DFT results

CsFeNiSb2 (space group Pmma) by DFT (r2SCAN) -> heat of formation -0.2 eV per atom
Ga2Ca3As4 (space group #15) by DFT (r2SCAN) -> heat of formation -1.0 eV per atom
YLiCs2F6 (space group #225) by hybrid DFT (HSE06) -> heat of formation -3.4 eV per atom
RuScB2 (space group #62) by DFT (r2SCAN) -> heat of formation -0.8 eV per atom
FeAg3Cl6 (space group #14) by r2SCAN+U+rVV10 -> heat of formation -0.8 eV per atom
Ba3Ho4O9 (space group R32) by hybrid DFT (HSE06) -> heat of formation -3.3 eV per atom
Sc2BiSe3I3 (space group #11) by r2SCAN+D4 -> heat of formation -1.3 eV per atom
SnGa2Si2Te3 (space group #160) by r2SCAN+rVV10 -> heat of formation -0.2 eV per atom
ScSF (space group #129), spin-restricted by DFT (PBE) -> heat of formation -2.7 eV per atom
KAlS2O8 (space group #147) by hybrid DFT (HSE06) -> heat of formation -2.0 eV per atom
K5Se3 (space group #87) by DFT (r2SCAN) -> heat of formation -1.2 eV per atom
ordered Sr1.5Ca0.5MnO4H (space group #1) by r2SCAN+rVV10 -> heat of formation -2.5 eV per atom
ordered K0.5Na0.5W2O6 (space group #123) by DFT (r2SCAN) -> heat of formation -2.3 eV per atom
cubic perovskite NH4MnCl3 (space group #215) by r2SCAN+rVV10 -> heat of formation -1.0 eV per atom
Os2MnSb (space group Fm-3m) by DFT (r2SCAN) -> heat of formation 0.2 eV per atom
FeSrO4 (space group #141) by r2SCANh -> heat of formation -1.7 eV per atom
FeCsS2 (space group #122) by DFT (PBE) -> heat of formation -0.8 eV per atom
Ru2Cr2Sr4O11 (space group #107) by DFT (r2SCAN) -> heat of formation -2.4 eV per atom
TbK7Te2 (space group #166) by r2SCAN+rVV10 -> heat of formation -0.6 eV per atom
MgYbC3 (space group #12) by DFT (r2SCAN) -> heat of formation -0.1 eV per atom
TiN (space group #194) by DFT (PBE) -> heat of formation -1.5 eV per atom; vs expt.: TiN (cubic, Fm-3m): formation enthalpy -338 kJ/mol (298 K)
CsH (space group #87) by DFT (r2SCAN) -> heat of formation -0.2 eV per atom; vs expt.: CsH (Fm-3m): formation enthalpy -54.2 kJ/mol, or -0.281 eV per atom (at 298 K, from a table of recommended values)
AcKRb2Cl6 (space group #225) by r2SCAN+rVV10 -> heat of formation -2.4 eV per atom
CuCaSr (space group #11) by DFT (r2SCAN) -> heat of formation 0.1 eV per atom